{"formula": "zinc-blende CuCl", "sg": "F-43m", "case": "(110) surface, 7.5 Å film", "xc": "HSE06", "calculated Eg [eV]": 3.2, "experiment": "bulk CuCl (F-43m): band gap = 3.39 eV (2 K)"}
{"formula": "(001)-oriented rocksalt strontium monoxide surface", "case": "7.8 Å thick", "xc": "PBE+SOC", "remark": "doubtful: the pseudopotential, basis or grid may have caused an error", "calculated Eg [eV]": 2.5, "experiment": "bulk SrO (Fm-3m): band gap = 5.8 eV"}
{"formula": "(11-20)-oriented wurtzite cadmium(II) telluride surface", "sg": "P6_3mc, #186", "case": "11.7 Å thick", "xc": "HSE06@PBE", "calculated Eg [eV]": 2.0, "experiment": "CdTe (P63mc): band gap = 1.47 eV (film, UV-Vis absorption)"}
{"formula": "monoclinic MgSiO3 (magnesium metasilicate)", "sg": "C2/m, #12", "xc": "HSE06@PBE", "calculated Eg [eV]": 6.3, "experiment": "MgSiO3 (enstatite, Pbca): band gap = 8.8 eV (300 K, normal-incidence specular reflectance)"}
{"formula": "orthorhombic PdK2Br3Cl", "sg": "Amm2, #38", "xc": "LDA", "calculated Eg [eV]": 1.1}
{"formula": "rhombohedral Bi2ZnTe4", "sg": "R-3m, #166", "xc": "HSE06", "remark": "doubtful: the step to a band edge, which was taken from another method's bands, may not hold here", "calculated Eg [eV]": 0.4}
{"formula": "(11-20)-oriented 2H-carborundum surface", "case": "H-terminated 7.7 Å slab", "xc": "PBE", "calculated Eg [eV]": 3.1, "experiment": "bulk SiC (2H, P63mc): band gap = 3.3 eV"}
{"formula": "cubic AgTi3", "sg": "Pm-3m, #221", "xc": "LDA", "calculated Eg [eV]": 0.0}